Computed values

crystal, space group, experiment, functional, remark, V/N [Å^3/atom]
NaLi2AsO4, Pmn2_1, -, r²SCAN, -, 11.4
Ga3AlAs2Sb2, Cm, -, SevenNet-l3i5 (machine-learned potential), -, 26.9
NbV6Mo2, C2/m, -, r²SCAN, -, 14.3
SiSnBi, Cm, -, SevenNet-l3i5 (machine-learned potential), -, 25.8
tungsten dinitride, P6_422, WN2 (R-3m): volume 13.18 Å³/atom (diffraction), r2SCAN+D3(BJ), -, 20.6
Cd6Se4TeS, C222, -, Stillinger-Weber (force field), -, 28.2
Ni2ZnSn4, C2/m, -, GGA-PBEsol, -, 19.2
Au5Ag6Sn, Immm, -, GGA-PBEsol, -, 17.2
NbNiGe, Pnma, -, HSE06, -, 14.0
Ir2Zn2B, P4/mbm, Ir2Zn2B (Cmcm): volume 12.73 Å³/atom (diffraction), PET-OMat-S (machine-learned potential), -, 13.7
FrAg3S2, P-3m1, -, PET-MAD-S 1.6 (machine-learned potential), doubtful: it relaxed to a cell whose proportions differ from the given one's by over 8%, 32.1
Ni2Fe2Pd3, Cm, -, SevenNet-l3i5 (machine-learned potential), -, 13.2